Q: What does r²SCAN give for a (001) slab of intermetallic Sr2Sn (about 10 Å thick, with Eu for the outermost Sr)?
A: The computed VBM–CBM gap is 0.3 eV.

Task: estimate the r²SCAN result for Ti3VO8 (titanium vanadium oxide) (C222).
Answer: average distance d_avg from V to the 6 nearest atoms 1.926 Å

Q: What does r²SCAN+SOC give for a Hf_{i} (q = 0) center in HfNb5C4 (hafnium niobium carbide) (P-1) (30-atom cell)?
A: The electronic DOS in a window of about ±0.4 eV centered on the Fermi energy is 0.382 states/eV per atom.

Q: What does r²SCAN give for the (110) surface plane of Au4Ag7Sb (gold silver antimonide) (C2/m) (11.2 Å film)?
A: The average distance from each atom to its closest neighbor is 2.826 Å, the film thickness (nucleus to nucleus) is 9.702 Å and the minimum distance between any two atoms is 2.728 Å.

Q: What does PBEsol give for Zr8N8Te3Se (Imm2)?
A: The electronic DOS in a window of about ±0.4 eV centered on the Fermi energy is 0.096 states/eV per atom and the mixing energy relative to Zr2N2Se and Zr2N2Te in the P63/mmc structure is 8.497 meV/atom.

Q: What does HSE06 give for Hf3Zr5N8 (hafnium zirconium nitride) (P3m1)?
A: The electronic DOS in a window of about ±0.4 eV centered on the Fermi energy is 0.200 states/eV per atom.

Q: What does PBEsol give for a Ta_{Zr} center in a sheet of ZrTiI4 (zirconium titanium iodide) (1 in 6)?
A: The workfunction is 3.8 eV.

Task: estimate the r²SCAN+rVV10 result for W2Mn4GeSi (P4/mmm).
Answer: electronic DOS in a window of about ±0.4 eV centered on the Fermi energy 0.392 states/eV per atom

Q: What does PBEsol give for a Sn_{P} center in Ga3AlP4 (gallium aluminum phosphide) (I-42m) (1 in 16)?
A: The ΔE_sub is 2.2 eV.

Q: What does PET-OMAD-S (machine-learned potential) give for intermetallic PtCuAl3 (P3m1)?
A: The G_VRH is 61.93 GPa, the isotropic Young's modulus in the Voigt–Reuss–Hill (VRH) scheme is 158.5 GPa, the elastic modulus C11 is 194.5 GPa, the elastic modulus C12 is 84.85 GPa, the elastic modulus C13 is 63.33 GPa and the elastic modulus C33 is 271.3 GPa.

Q: What does PBEsol give for intermetallic La3Rh2NiSn3 (P-62m)?
A: The heat of formation is -0.8 eV atom⁻¹.

Q: What does LDA give for CoPS3 (C2/m)?
A: The electronic DOS in a window of about ±0.2 eV centered on the Fermi energy is 0.537 states/eV per atom.

Task: estimate the r²SCAN result for the (001) surface of TaPt2 (I4/mmm) (4.2 Å film).
Answer: workfunction 5.4 eV

Q: What does r²SCAN give for Cu4Sn3Bi (Pmm2)?
A: The electronic DOS in a window of about ±0.4 eV centered on the Fermi energy is 0.358 states/eV per atom.

Q: What does HISS give for intermetallic PdCu (10-10) (R-3m) (9.3 Å film)?
A: The computed VBM–CBM gap is 0.0 eV.
In the lab, bulk PdCu (Pm-3m) shows a band gap of 0 eV (metallic, no gap).

Q: What does WC give for the (010) surface plane of RbSb (rubidium antimonide) (P21/c) (7.2 Å film)?
A: The electron affinity χ is 2.2 eV.

Q: What does r²SCAN give for intermetallic HfCu4Zn4 (100) (I4/mmm) (12.6 Å film)?
A: The surface energy is 1.6 J/m².

Q: What does r²SCAN+rVV10 give for the (11-20) surface of BaCo2F6 (P-31m) (10.6 Å film)?
A: The maximum atom-resolved spin moment is 2.689 μ_B.

Q: What does HSE06 give for intermetallic V5Al3 (100) (I-4m2) (9.2 Å film)?
A: The computed VBM–CBM gap is 0.0 eV.

Q: What does MACE-MPA-0 (machine-learned potential) give for intermetallic Mo4Rh8Co3Ni (Cm)?
A: The heat of formation is -0.2 eV atom⁻¹.

Task: estimate the r²SCAN result for the (11-20) surface plane of NiCuF6 (nickel copper fluoride) (R-3) (9.7 Å film) (remark: doubtful).
Answer: magnetic moment 0.2 μ_B/atom

Task: estimate the MS1 result for NaSc7C6 (sodium scandium carbide) (P1) (close pair) (remark: doubtful: it includes the strain energy of another functional's geometry).
Answer: pair interaction energy E_int (negative values indicate attraction) 0.203 eV

Task: estimate the r²SCAN result for the (001) surface plane of MgRuO4 (magnesium ruthenium oxide) (P21/c) (10.0 Å film).
Answer: surface energy 1.1 J/m²

Q: What does HSE06 give for the (010) surface plane of In2ZrTe3 (indium zirconium telluride) (C2/m) (6.4 Å film) (remark: doubtful: it includes the strain energy of another functional's geometry)?
A: The surface energy is 0.5 J/m².